Computed values

LDA+U run on MgVI4 (C2/m), spins 120° spiral finished: magnetic moment = 0.00 μB/atom
LAK run on Al2Cr (Pnma, #62), FM ordering finished: magnetic moment = 0.66 μB/atom
LDA run on MnPt3Ni4 (P4/mmm), -0.5% biaxial strain in the (001) plane (remark: not the ground state) finished: magnetic moment = 0.29 μB/atom
r2SCAN run on Mn4Co8Sn3Si (R-3m) finished: magnetic moment = 1.27 μB/atom
PBEsol run on Mn3Pt (P-4m2, #115), (100) biaxial strain, ε = +4.5% finished: magnetic moment = 0.00 μB/atom
HSE06 run on AuBa2CoN2 (Pmmm, #47), lattice fixed to that of Ba2CoCuN2 finished: magnetic moment = 0.01 μB/atom
HSE06 run on Ba2CoO2S2Zn (P3m1, #156), (0001) biaxial strain, ε = +1.2% finished: magnetic moment = 0.38 μB/atom
r2SCAN run on Mn3Cu2Ag3 (Immm) finished: magnetic moment = 1.60 μB/atom
r2SCAN run on Fe6Mn3Ni4Pt2 (P-1, #2) finished: magnetic moment = 2.09 μB/atom
HSE06 run on Ga5RuU (P4/mmm, #123), strained +2.4% in shear between [110] and [001] (remark: not the ground state) finished: magnetic moment = 0.26 μB/atom
PBEsol run on Fe5Ga4Mn (P4/mmm, #123) finished: magnetic moment = 0.43 μB/atom
PBEsol+SOC run on Gd2C (R-3m), -1% uniaxial strain along [0001] finished: magnetic moment = 5.07 μB/atom [experiment: unstrained Gd2C (anti-CdCl2-type layered rhombohedral, R-3m): saturation moment per atom 5.2 μB (single crystal, 2 K, vibrating sample magnetometry)]
HSE06 run on C12H36Br2P4Tc (I-42m, #121) finished: magnetic moment = 0.02 μB/atom
optPBE-vdW run on CoO6P2 (P-31m, #162), lattice fixed to that of CoAs2O6 finished: magnetic moment = 0.33 μB/atom
rev-vdW-DF2 run on VInSbF6 (P3), spins parallel finished: magnetic moment = 0.33 μB/atom
r2SCAN run on FeGaHfPd (I-4m2, #119) finished: magnetic moment = 0.00 μB/atom
MS2 run on CdMnSi (P4/nmm) (remark: not the ground state) finished: magnetic moment = 0.88 μB/atom
LDA run on C15 PuNi2 (Fd-3m) finished: magnetic moment = 1.66 μB/atom
r2SCAN run on Cl6Cs2CuNi (P-3m1, #164), lattice fixed to that of Rb2CuNiCl6 (remark: doubtful) finished: magnetic moment = 0.30 μB/atom
HISS run on Ag6Au2Mn (P-1, #2), uniaxial [100] strain of -1% finished: magnetic moment = 0.52 μB/atom
PBEsol run on FePdSb (P4/nmm, #129) finished: magnetic moment = 0.79 μB/atom
rev-vdW-DF2 run on PtS6SnV (Cm, #8) finished: magnetic moment = 0.12 μB/atom
HSE06 run on C15 Co2Y finished: magnetic moment = 0.63 μB/atom [experiment: Co2Y (amorphous): saturation moment per atom 1.07 μB (approximate, moment per Co atom)]
PBEsol run on FeGaMnV (F-43m, #216), under uniaxial strain of +3.6% in the [111] direction, other dimensions fixed finished: magnetic moment = 0.24 μB/atom [experiment: unstrained FeGaMnV (alloy, disordered L2_1-type Heusler, Fe/Mn mixed 50:50, Fm-3m): saturation moment per atom 0.23 μB (5 K, isothermal magnetization)]
r2SCAN run on FeCo3Pt (P21/m) finished: magnetic moment = 1.79 μB/atom
LDA run on Cl2CrH4O2 (C2/m, #12), parallel spin configuration finished: magnetic moment = 0.44 μB/atom
HSE06 run on F6MgMnRb2 (P4/mmm, #123) (remark: not the ground state) finished: magnetic moment = 0.50 μB/atom
TM run on FeMn2Si2 (Immm, #71), lattice fixed to that of FeTi2Si2 finished: magnetic moment = 1.45 μB/atom
OFR2 run on AsMnS4 (C2/m, #12), parallel spin configuration finished: magnetic moment = 0.36 μB/atom
HSE06 run on CO5PuRb (P63/mmc, #194) finished: magnetic moment = 0.38 μB/atom
PBEsol run on Ba3CuFe2O8 (Pmmm, #47) finished: magnetic moment = 0.54 μB/atom
r2SCAN run on TiMnFePt (F-43m), +2.25% biaxial strain in the (001) plane, other dimensions held (remark: doubtful) finished: magnetic moment = 1.30 μB/atom